Measurements on TiSe2 (single layer, (1x1) normal phase, P-3m1) find a band gap of 0.1 eV (monolayer, film, 300 K, ARPES). According to rSCAN, a two-dimensional (2D) nanosheet of 1T-TiSe₂ (P-3m1, No. 164) (2-layer-thick film) has a theoretical band gap of 0.00 eV. According to PBE, a (0001)-oriented film of SrCd₂P₂ (with a thickness of about 15 Å, orientation given in the ordered crystal's own axes) has a lattice constant a of 4.384 Å, a mean distance to the nearest neighbour of 2.728 Å and a height between the outermost atoms of 12.34 Å. At the MACE-MPA-0 (machine-learned potential) level, a neutral magnesium-on-silver antisite defect in Mg₄Ag₃Au (Im-3m, No. 229) (64-atom simulation cell, with respect to the elemental phases) shows a defect formation energy of 0.53 eV. According to WC, Sb substituting for W in WMoN2 (P63/mmc) (1 in 8) (remark: doubtful: it includes the strain energy of another functional's geometry) has a substitution energy of 5.82 eV. In the lab, Na2Te (Fm-3m) shows a volume of 32.42 Å³/atom (diffraction). According to PET-MAD-S 1.6+D3(BJ) (machine-learned potential), Na₂Te (I4/mmm, No. 139) has a volume of 31.0 Å³/atom. According to MACE-MPA-0+D3(BJ) (machine-learned potential), a neutral yttrium self-interstitial in Y₂GaInN₄ (R-3m, No. 166) (32-atom simulation cell, with respect to the elemental phases) has a defect formation energy of 0.34 eV. According to PBEsol, a neutral indium vacancy (next to 1 As and 3 P) in In₄P₃As (Amm2, No. 38) (32-atom simulation cell, with respect to the elemental phases) has a defect formation energy of 3.86 eV. Experimentally, CrSi (P213) has a work function of 3.47 eV (298 K). At the LDA level, the CrSi(11-20) surface (P6₃/mmc, No. 194) (8.3 Å thick film) shows a work function of 5.02 eV. At the PET-MAD-S 1.6 (machine-learned potential) level, Ba₂GaVO₆ (Fm-3m, No. 225) shows a shear modulus (Hill average) of 104.6 GPa, a Young's modulus (Hill average) of 260.3 GPa, an elastic constant C11 of 265.2 GPa, an elastic constant C12 of 122.1 GPa and an elastic constant C44 of 134.9 GPa. At the PBE level, carbon replacing nitrogen (next to 2 Al and 4 Sc) in YSc₂AlN₄ (Pmmm, No. 47) (on 1 of 16 sublattice sites) (remark: doubtful: it includes the strain energy of another functional's geometry) shows a substitution energy of 3.80 eV. At the optB88-vdW level, a sheet of CdH2O2 (P-3m1) (3 layers) shows a mean electron mass of 0.30 m_e. According to PBEsol, a (10-10)-oriented film of ZnTe (thickness ≈ 7 Å, S substituted for the outermost Te) has an ionization energy of 5.84 eV. At the LDA level, a sheet of CdSnCl4 (C2/m) (1 layer) shows a cleavage energy of 0.16 J/m2. According to PET-OMat-S (machine-learned potential), the CoNi₂Si₆(001) surface (Immm, No. 71) (17.0 Å thick film) has a surface energy of 1.32 J/m2. According to PBE+D3(BJ), Sb substituting for S (site 3 of 7) in W3MoS7Se (P3m1) (4.76% Sb) (remark: doubtful) has a net spin moment of the cell of 0.219 μB and a largest spin moment on one atom of 0.035 μB. According to PBEsol, Ge4SnSiN8 (Pm) has a static permittivity of 11.8. At the LDA level, a two-dimensional (2D) nanosheet of MoReS₄ (C2/m, No. 12) (layer number N = 1) shows a work function of 4.75 eV. According to PBE, the La₃Sc(0001) surface (P6₃/mmc, No. 194) (11.3 Å thick film) has a work function of 3.42 eV. At the PBEsol level, LiRhAl2 (Fm-3m) shows a density of states within about 0.2 eV of the Fermi level of 0.368 states/eV per atom and a mean Fermi velocity of 8.223 10⁵ m/s. According to SCAN, TaAlB₄ (Pmmm, No. 47) has a density of states within about 0.4 eV of the Fermi level of 0.177 states/eV per atom. According to PBE, the MgSnSSe(11-20) surface (R3m, No. 160) (3.9 Å thick film) has an electron affinity of 2.86 eV. According to PBEsol, the (100) surface of NbIrSi (Pnma) (9.6 Å film) has a surface energy of 3.35 J/m2. At the SevenNet-l3i5 (machine-learned potential) level, the h-TiAl₂(010) surface (12.2 Å thick film) shows a surface energy of 1.45 J/m2. According to PBEsol, the (0001) surface of Cu2ZrP2 (P-3m1) (6.1 Å film) has a mean distance to the nearest neighbour of 2.298 Å, a distance between the film's outermost nuclei of 3.764 Å and a shortest distance between two atoms of 2.197 Å.